Compound; Symmetry; System; Theory; EA [eV]; experiment
CdAs; Pbca; (001) surface, 12.2 Å film; PBE+D4; 4.01; -
SnGe2SeTe2; Cm; (010) surface plane, 4.2 Å film; GGA-PBE; 3.92; -
monoclinic InSe; C2/m; sheet, 2 layers; HSE06@PBE; 3.76; InSe (layered, R3m): electron affinity = 4.45 eV (few layers)
RbAlO2; Pna2_1; (010) surface plane, 8.0 Å film; GGA-PBE; 1.79; -
NaYS2; R-3m; (11-20) surface, 8.0 Å film; BLYP; 2.14; -
Tl2CdGeTe4; I-42m; (100) surface plane, 8.3 Å film; PW91; 4.25; -
ordered Mg0.5Zn0.5O; R3m; (11-20) surface plane, 9.8 Å film; LDA; 4.14; -
Ga2AlAs3; Imm2; (100) surface plane, 6.0 Å film; PBE+D3(BJ); 4.78; -
ordered PbS0.5Se0.5; R-3m; (11-20) surface plane, 4.2 Å film; LDA; 3.55; -
BiSbTe3; P21/m; sheet, 1 layer; HSE06@PBE; 4.03; -
wurtzite MgTe; -; (10-10) surface plane, 11.9 Å film; HSE06@PBE; 3.07; -
beta-Ga2O3; -; (100) surface plane, 17.9 Å film; PBE+D3; 4.73; electron affinity = 4 eV (single crystal, (100) face, photoemission spectroscopy)